First-principles data

formula	space group	case	functional	remark	result	lab value
Pd3Ag2Sb	Cmmm	-	PET-OMat-S (machine-learned potential)	-	lowest optical phonon at the zone centre (negative if imaginary) 77.43 cm⁻¹	-
trigonal Pt2SnSSe5	No. 156	+2% biaxial strain in the (0001) plane	r2SCAN+D3(BJ)	-	calculated band gap 0.00 eV	-
hexagonal BaHOI	No. 186	-	DFT-HSE06	-	electron effective mass 0.35 electron masses	-
tetragonal Mn2NbZrGe2	No. 99	-	DFT-r2SCAN	-	magnetic moment 0.79 μB per atom	-
tetragonal Al5Pt2Ir3	No. 123	-1% biaxial strain in the (001) plane	vdW-DF-C09	-	density of states within about 0.2 eV of the Fermi level 0.240 states/eV per atom	-
hexagonal ZrKCl3	No. 194	-	DFT-r2SCAN	doubtful	density of states within about 0.2 eV of the Fermi level 0.394 states/eV per atom	-
Mg2GaAl3O8	R3m	-	DFT-PBEsol	-	static dielectric constant 8.9	-
L12 Co3Nb	-	+1.6% uniaxial strain along [001]	LDA+SOC	-	density of states within about 0.2 eV of the Fermi level 1.089 states/eV per atom; mean Fermi velocity 2.486 10⁵ m/s	-
hexagonal NiPtBa2Sb2	No. 187	-	optB86b-vdW+SOC	-	magnetic moment 0.04 μB per atom	-
In2TeSe	-	two-dimensional crystal	HSEsol	doubtful	ionization energy 6.11 eV	-
hexagonal Bi2CuZr6	No. 189	-	SevenNet-0 (machine-learned potential)	-	lowest optical phonon at the zone centre (negative if imaginary) 15.35 cm⁻¹	-
orthorhombic FeSc3O6	No. 36	spins alternating (001) planes	MS0	doubtful: it includes the strain energy of another functional's geometry	energy relative to the ferromagnetic start -8.62 meV per Fe atom	-
monoclinic Ta3SBr7	No. 8	-1.5% uniaxial strain along [010]	HSE12	-	onset of strong absorption (10 per μm) 1.980 eV; reflectance at 589 nm 25.50 %; refractive index at 589 nm 2.750; extinction coefficient at 589 nm 0.838; refractive index at 193 nm 2.297; extinction coefficient at 193 nm 0.808	-
tetragonal Co9CrV2	No. 123	-	DFT-r2SCAN	-	volume 10.4 Å³ per atom	-
tetragonal MnCsSb	No. 129	-	vdW-DF2	-	magnetic moment 0.00 μB per atom	-
tetragonal Zn2N	No. 136	-	BLYP	-	volume 13.7 Å³ per atom	-
Zr4NiIrGe2Si2	Cm	-	PET-OMat-S (machine-learned potential)	-	volume 17.0 Å³ per atom	-
C10H8N2S2	P21/c	at 1.5 GPa	PET-OMat-S+D3(BJ) (machine-learned potential)	-	volume 9.5 Å³ per atom	C10H8N2S2 (P21/c) at ambient pressure: volume 10.94 Å³/atom (153 K, diffraction)
triclinic Fr5BrClI3	No. 1	Cm order with 37% unlike pairs	TASK	-	calculated band gap 6.53 eV	-
HfCl4	P2/c	+1% biaxial strain in the (001) plane	DFT (LDA)	doubtful	hole mass (harmonic mean over directions) 1.705 m_e	-
orthorhombic AlPt2Mn	No. 65	-	DFT-PBEsol	not the ground state	lattice constant a 5.620 Å; lattice constant b 7.114 Å; lattice constant c 2.843 Å; density 13.79 g/cm³; mean distance to the nearest neighbour 2.675 Å; shortest distance from Pt to its first shell of neighbours 2.675 Å	-
tetragonal tungsten dioxide	No. 141	-	RPA@r2SCAN	doubtful: it includes the strain energy of another functional's geometry	energy relative to the rutile structure 101.2 meV/atom	-
rhombohedral Ga2ZnCuY4	No. 166	-	DFT-PBEsol	-	calculated band gap 0.00 eV	-
perovskite potassium nickel trifluoride	No. 221	-0.75% biaxial strain in the (001) plane	DFT-r2SCAN	-	calculated band gap 3.17 eV	unstrained KNiF3 (cubic perovskite, Pm-3m): band gap 6.2 eV (approximate value)